Simulation summary

formula	symmetry	system	theory	remark	computed band gap [eV]	experimental value
In2AlAsSb2	P3m1	+1% biaxial strain in the (0001) plane	r2SCAN meta-GGA	-	0.00	-
ZnHgS2	P3m1	+2% strain along the [11-20] axis, no transverse cell relaxation	DFT (PBEsol)	-	0.15	-
zinc-blende GaSb	F-43m	on the lattice of AlSb	PW91	-	0.00	unstrained GaSb (zincblende, F-43m): band gap = 0.67 eV (300 K)
AgAu5Sn2	Pm	-	DFT-LDA	-	0.00	-
MgCdSe2	R3m	on the lattice of MgZnSe2	RPBE+U	-	1.66	-
WC-type VN	P-6m2	-	DFT (PBE)	-	0.00	VN (NaCl type, Fm-3m): band gap = 0 eV (a metal, no gap)
Cd3SeTe2	C2/m	-	DFT (PBEsol)	-	0.00	-
SnCdO2	P4mm	-	GW (G0W0 from PBE)	-	0.94	-
ZrCdY2O6	P21/c	+3% strain applied along the [100] axis	DFT (PBE)	-	1.89	-
D019 SnFe3	-	in the ferromagnetic phase	LAK	-	0.00	-
Zr3HfS8	I-42m	P = 0.5 GPa	HSE06@PBE	-	2.04	-
HfSSe	P2/m	(100) plane strained biaxially by +0.75%	HSE06 hybrid DFT	-	1.20	-
lead monoxide (PbO)	Pmn21	-	HSE06@PBE	-	2.66	PbO (α, P4/nmm): band gap = 1.96 eV (direct)
Al3GaN4	P3m1	+1.6% strain along the [0001] axis, no transverse cell relaxation	GW (G0W0 from PBE)	-	4.80	Al3GaN4 (alloy, P63mc): band gap = 5.2 eV (film, doped, 295 K, photoluminescence)
cesium manganese iodide (CsMnI3)	P63/mmc	(0001) plane strained biaxially by +2%	HSE06 hybrid DFT	doubtful: the k-points may have missed a band edge, or a crossing of bands	3.96	-
SnGe	Cm	-	SCAN	-	0.00	-